Computed values

* rhombohedral Be₂Sr₃Ba₃O₈ (#155): an optimally tuned hybrid with spin-orbit coupling calculated energy band gap 5.43 eV
* β-lithium orthotantalate: hybrid DFT (HSE06) calculated energy band gap 6.24 eV; vs measured: smallest direct gap = 4.85 eV (diffuse reflectance)